monoclinic BaSrPt₂Zn₃ (space group #8) | GGA-PBEsol | electronic density of states near the Fermi level (within about 0.2 eV) 0.428 states/eV per atom
cubic Ba₂GaVO₆ (space group #225) | PET-MAD-S 1.6 (machine-learned potential) | lowest optical-branch frequency at the BZ center (negative for an imaginary mode) 110.4 1/cm
Al2S3 (space group I41md) | PET-OMAD-S (machine-learned potential) | V/N 24 Å³ per atom
tetragonal MnPd₂Al (space group #123) | vdW-DF2 (remark: not the ground state; doubtful: it includes the strain energy of another functional's geometry) | E_form -0.4 eV/atom
trigonal Sc₃PtZn₂ (space group #164) | GGA-PBEsol | electronic density of states near the Fermi level (within about 0.2 eV) 0.674 states/eV per atom
VCuCd2 (space group P4/mmm) | LDA (remark: not the ground state) | electronic density of states near the Fermi level (within about 0.2 eV) 0.915 states/eV per atom | mean Fermi speed 2.773 10⁵ m/s | DOS spin polarization near E_F -21.11 % | maximum local spin moment 1.453 μ_B
monoclinic Te₂SeSO₈ (space group #8), +1% axial strain along [010] at fixed cross-section | r²SCAN | average nearest-neighbour interatomic distance 1.718 Å | shortest center-to-vertex distance in the O coordination polyhedron 1.519 Å | largest O–ligand distance in the first coordination shell 2.063 Å
tetragonal Os₄Au₅ (space group #139) | GGA-PBEsol | lowest optical-branch frequency at the BZ center (negative for an imaginary mode) 47.45 1/cm
monoclinic SrCaSnPbTe₄ (space group #10), uniaxially strained by +1% along [010] | HSE06 | computed E_g^dir 1.728 eV | hole conductivity effective mass (directional harmonic mean) 0.313 m₀ | total energy per atom referenced to zero strain 0.280 meV atom⁻¹ | σ (uniaxial, tension positive) 0.458 GPa
tetragonal MnFe₃ (space group #123) | r²SCAN (remark: doubtful: it includes the strain energy of another functional's geometry) | E_form 0.2 eV/atom
trigonal Mg₃Pd₄Hg₂ (space group #164) | vdW-DF-cx | electronic density of states near the Fermi level (within about 0.2 eV) 0.355 states/eV per atom
orthorhombic Li₂AuTaSe₂S₂ (space group #42) | r²SCAN | E_form -0.9 eV/atom
trigonal AlGa₃AsSb₃ (space group #156), biaxial ε_∥ = +2%, (0001) plane | optB88-vdW | electronic density of states near the Fermi level (within about 0.2 eV) 0.043 states/eV per atom
Sc2ZnSb4 (space group P-4m2) | WC | electronic density of states near the Fermi level (within about 0.2 eV) 0.343 states/eV per atom
RhCo (space group Pm-3m) | MACE-MPA-0 (machine-learned potential) | E_form 0.2 eV/atom
tetragonal Sr₂RhZnN (space group #123) | MS0 | electronic density of states near the Fermi level (within about 0.2 eV) 0.397 states/eV per atom
rhombohedral Mg₇Se₅Te₂ (space group #160) | GGA-PBEsol | V/N 28 Å³ per atom
ScGe2SbTe5 (space group P3m1), at 3 GPa | r²SCAN+rVV10 | ΔV/V_0 -5.744 %
orthorhombic MoIrCo₅Al (space group #38), biaxial ε_∥ = -1.5%, (100) plane | GAM | total energy per atom referenced to zero strain 10.24 meV atom⁻¹ | mean in-plane stress (negative in compression) -8.386 GPa
hexagonal TiSe₂ (space group #186) | r²SCAN+D3(BJ) | V/N 22 Å³ per atom; vs measured: TiSe2 (P-3m1): volume 21.80 Å³/atom (diffraction)
tetragonal SrMnP (space group #129), at 1.5 gigapascals | HSE06 (remark: doubtful: the cell isn't fully relaxed) | electronic density of states near the Fermi level (within about 0.2 eV) 0.302 states/eV per atom | DOS spin polarization near E_F -11.57 % | maximum local spin moment 3.921 μ_B
triclinic C₈H₈OS₂ (space group #2), +1.5% biaxial strain in (001), no Poisson relaxation | r²SCAN+D3(BJ) | computed E_g^dir 2.263 eV
orthorhombic Cs₂Li₂RhO₄ (space group #71), +3% biaxial strain in (001), no Poisson relaxation | HSE06 | maximum local spin moment 0.617 μ_B
orthorhombic MgCu₂SiSe₄ (space group #31), uniaxially strained by +1% along [010] | HSE06 | computed VBM–CBM gap 2.1 eV